At the DFT-r2SCAN level, Zr2AlN in P63/mmc shows a lattice constant a of 3.241 Å, a lattice constant c of 14.42 Å, a density of 5.656 g/cm³, a mean distance to the nearest neighbour of 2.447 Å and a mean distance from Al to its 12 nearest neighbours of 3.112 Å.

At the DFT-HSE06 level, a neutral vacant C site (Va(C)) in V2W3CN4 in P3m1 (40-atom cell, from the pure elements) (remark: doubtful: it includes the strain energy of another functional's geometry) shows a formation energy of 2.7 eV.

As measured, PdHg (P4/mmm) has a volume of 16.91 Å³/atom (diffraction). According to mBEEF, L10 PdHg has a volume of 17 Å³ per atom.

At the r²SCAN+rVV10 level, Ge2Te3 in R-3m shows a volume of 27 Å³ per atom.

According to DFT-r2SCAN, a Cl atom occupying a S lattice site (ClS) (next to 2 Cd and 2 Mg) in Mg3Cd3S2Te4 in P1 (1 in 6) (remark: doubtful) has a substitution energy of 0.8 eV.

According to r²SCAN+rVV10, Co2P2O7 in P21/c (remark: not the ground state) has a largest spin moment on one atom of 2.655 μB.

At the DFT-r2SCAN level, a (110)-oriented RuPdGa2 surface in Fm-3m (8.5 Å film) shows a computed band gap of 0.0 eV.

In experiments on ZnO (P63mc), the ionisation energy is 7.4 eV. According to HSEsol, a (001)-oriented ZnO surface in Pnma (13.0 Å film) has an ionization potential of 6.3 eV.

According to DFT-r2SCAN, a neutral Si-on-Al antisite (SiAl) in half-Heusler LiAlSi (48-atom cell, from the pure elements) has a formation energy of 1.4 eV.

At the DFT-PBEsol level, a neutral Cd vacancy in a sheet of VCdI4 (36-atom cell, from the pure elements) shows a formation energy of 0.8 eV.

According to DFT-PBEsol, Li substituting for Mg in MgGa2Se2Te2 in C2 (1 in 5) (remark: doubtful: the moment doesn't fit the electron count, so bands are partly filled on this k-mesh) has a net spin moment of the cell of 0.628 μB and a largest spin moment on one atom of 0.066 μB.

At the DFT-PBEsol level, a neutral Sn-on-Ni antisite (SnNi) (next to 4 Cu, 4 Ni and 4 Sn) in Ni3Cu3Sn2 in Pmmm (32-atom cell) shows a density of states within about 0.4 eV of the Fermi level of 0.463 states/eV per atom.

At the r²SCAN+SOC level, ScTe4 in P4/mcc (remark: doubtful: it includes the strain energy of another functional's geometry) shows a formation energy of -0.7 eV per atom.

At the DFT-HSE06 level, a neutral Hg-on-S antisite (HgS) (site 3 of 3) in HgZn3S3Se in R3m (32-atom cell) shows a mean outward shift of the defect site's first shell of neighbours of 0.177 Å and a largest shift of a host atom of 0.537 Å.

At the mBJ level, a Sn atom occupying an Al lattice site (SnAl) (next to 6 C) in Al2CO in R-3m (1 in 16) shows a computed widest gap near the Fermi level of 1.666 eV and a computed gap between filled and empty levels of 0.000 eV.

At the PET-MAD-S 1.6 (machine-learned potential) level, a (010)-oriented Sr2Ag2In surface in C2/c (9.1 Å film) shows a surface energy of 0.7 J/m².